Simulation summary

Calculations on yttrium arsenide (YAs) (space group #225) (at the lattice parameters of ScAs) with DFT-r2SCAN yield a bulk resistivity at room temperature of 12.7 μΩ·cm.
With DFT-PBEsol, we obtain for pyrite FeS2 (space group Pa-3) (at 5 GPa) a K_0 of 206 GPa. Measurements on FeS2 (pyrite, Pa-3) at ambient pressure find a bulk modulus of 147.4 GPa (adiabatic).
Calculations on rock-salt ScAs (space group Fm-3m) (at 15 GPa) with PET-OMAD-S (machine-learned potential) yield a K_0 of 149 GPa.
Calculations on rock-salt LaTe (under 3 GPa) with DFT-PBEsol yield a DOS within ~0.2 eV of E_F of 0.645 states/eV per atom, an average electron speed at the Fermi level of 6.814 10⁵ m/s, a Drude plasma energy ħω_p averaged over directions of 5.162 eV and a (ρλ)_avg over directions of 13.29 10⁻¹⁶ Ω m².
With DFT-r2SCAN, we obtain for AuGa2 (space group Fm-3m) (+1.2% uniaxial strain along [001]) an average volume per atom of 18.9 Å³/atom. Experiment gives unstrained AuGa2 (Fm-3m) a volume of 18.57 Å³/atom (diffraction).
With PET-OMat-S (machine-learned potential), we obtain for titanium tungsten nitride (TiWN) (space group #109) a K_0 of 230 GPa.
With PET-OMAD-S (machine-learned potential), we obtain for rutile MgF2 (space group P42/mnm) a lowest zone-center optical phonon frequency (negative if imaginary) of -31.96 cm-1.
With DFT-PBEsol, we obtain for ScAl2N3 (space group P3m1) an arithmetic mean of the Voigt and Reuss shear moduli of 60.45 GPa, a VRH Young's modulus of 162.8 GPa, an elastic constant C11 of 307.8 GPa, an elastic constant C12 of 115.6 GPa and an elastic constant C13 of 92.36 GPa.
Calculations on magnesium nickel boride (Mg2Ni3B) (space group #166) with SevenNet-0 (machine-learned potential) yield an elastic constant C44 of 36.18 GPa, a Poisson's ratio (Hill) of 0.342, a polycrystalline P-wave velocity of 6.209 km s⁻¹, a speed of sound (shear waves, polycrystal) of 3.041 km s⁻¹ and an elastic Debye temperature θ_D of 446.1 K.
With DFT-PBE, we obtain for ruthenium oxide (RuO2) (space group #136) a DOS within ~0.2 eV of E_F of 0.559 states/eV per atom.
Calculations on WTaCSi (space group Pmm2) with revTPSS yield a DOS within ~0.2 eV of E_F of 0.406 states/eV per atom and an average electron speed at the Fermi level of 4.022 10⁵ m/s.
With GFN1-xTB (tight binding), we obtain for rock-salt PbTe (space group #225) an average volume per atom of 30.2 Å³/atom. Measurements on PbTe (Fm-3m) find a volume of 33.61 Å³/atom (298 K, diffraction).
With DFT-PBEsol, we obtain for TiTaRu2 (space group P-6m2) (remark: without LO-TO splitting) a highest optical phonon frequency at Γ of 254 cm-1.
With DFT (LDA), we obtain for fcc Ir (space group Fm-3m) (+3% biaxial strain in the (001) plane, other dimensions held) a ρλ perpendicular to the c-axis of 3.690 10⁻¹⁶ Ω m², a product of resistivity and electron mean free path along the c direction of 3.942 10⁻¹⁶ Ω m², an E_strained − E_unstrained of 65.90 meV atom⁻¹ and a mean in-plane stress σ_∥ (positive = tensile) of 23.57 GPa.
Calculations on cadmium magnesium sulfide (CdMgS2) (space group #156) with PET-MAD-S 1.6 (machine-learned potential) yield an average volume per atom of 24.0 Å³/atom.
Calculations on the Ru-Ag-Cu compound RuAgCu2 (space group #123) with DFT-r2SCAN (remark: doubtful) yield an average electron speed at the Fermi level of 4.740 10⁵ m/s.
With PET-OMAD-S (machine-learned potential), we obtain for C15 CaAl2 a polycrystalline P-wave velocity of 6.428 km s⁻¹, a speed of sound (shear waves, polycrystal) of 3.826 km s⁻¹ and an elastic Debye temperature θ_D of 457.8 K.
Calculations on B1 Ge1 Li1 Se4 (space group #82) with DFT (LDA) yield an electron effective mass of 0.55 m0.
With DFT-PBEsol, we obtain for titanium tantalum carbide (TiTaC2) (space group #166) a ΔH_f of -0.86 eV per atom.
Calculations on Föppl-structure LiO with DFT-PBEsol yield a lowest zone-center optical phonon frequency (negative if imaginary) of 130.0 cm-1, a κ_l,avg (300 K) of 5.796 W m-1 K-1, a lattice contribution to the thermal conductivity normal to the c axis at 300 K of 6.251 W m-1 K-1, a c-axis phonon thermal conductivity κ_ph at T = 300 K of 4.885 W m-1 K-1 and an average κ_L at 300 K (isotopically pure) of 5.845 W m-1 K-1.
Calculations on Ta (space group Im-3m) (+2% biaxial strain in the (001) plane) with DFT-r2SCAN yield an e-ph resistivity at 300 K (I ∥ ab) of 16.70 μΩ·cm, a phonon-limited resistivity along the c axis at 300 K of 15.21 μΩ·cm, an electron-phonon coupling constant λ of 1.087 and an electronic mean free path ℓ at 300 K of 3.096 nm. Measurements on unstrained Ta (Im-3m) find a resistivity of 13.5 μΩ cm (298 K), a resistivity of 13.1 μΩ cm (293 K) and an electron–phonon coupling constant of 0.69 (empirical, from tunnelling or Tc measurements).
With DFT (LDA), we obtain for Mo2GeSi (space group Fm-3m) (on the lattice of Ru2GeSi) a magnetic moment per atom of 0.00 μ_B/atom.
With DFT-r2SCAN, we obtain for the Ti-Ag-Al compound TiAg2Al (space group #99) (at the lattice parameters of TiCu2Al) an e-ph resistivity at 300 K (I ∥ ab) of 12.57 μΩ·cm, a phonon-limited resistivity along the c axis at 300 K of 16.07 μΩ·cm, an electron-phonon coupling constant λ of 0.339 and an electronic mean free path ℓ at 300 K of 8.924 nm.
Calculations on calcium chloride (CaCl2) (space group #225) with DFT-PBEsol (remark: without LO-TO splitting) yield a highest optical phonon frequency at Γ of 194 cm-1.
Calculations on gallium aluminum phosphide (GaAlP2) (space group #115) (+2.4% (110) biaxial strain) with DFT-r2SCAN yield an average volume per atom of 20.9 Å³/atom.
With DFT-PBEsol, we obtain for As1 Ga3 Sb2 (space group #119) a K_0 of 56 GPa.
With DFT-PBE, we obtain for B2 ZrRu (space group #221) a DOS within ~0.2 eV of E_F of 0.310 states/eV per atom, an average electron speed at the Fermi level of 6.119 10⁵ m/s, an arithmetic mean of the Voigt and Reuss shear moduli of 79.73 GPa, a VRH Young's modulus of 208.8 GPa, an elastic constant C11 of 331.2 GPa and an elastic constant C12 of 108.4 GPa.
With DFT-PBEsol, we obtain for delta′-LiAl3 (space group #221) a K_0 of 67 GPa.
Calculations on O3-NaScO2 with DFT-r2SCAN yield an average volume per atom of 11.7 Å³/atom. In experiments on it, the volume is 11.77 Å³/atom (diffraction).
With DFT-PBEsol, we obtain for AlB2-type ScB2 (under 5 GPa) an elastic constant C13 of 91.96 GPa, an elastic constant C33 of 408.4 GPa, an elastic constant C44 of 208.9 GPa, a Poisson's ratio (Hill) of 0.132, a polycrystalline P-wave velocity of 11.48 km s⁻¹ and a speed of sound (shear waves, polycrystal) of 7.472 km s⁻¹.
Calculations on hafnium zirconium tungsten nitride (HfZrW2N4) (space group #119) with DFT-PBEsol yield a calculated band-gap energy of 0.00 eV.
With DFT-PBEsol, we obtain for wurtzite AlAs (space group P63mc) an electron effective mass of 0.30 m0. Experimentally, AlAs (zinc blende, F-43m) has an electron mass of 0.71 m_e (density-of-states).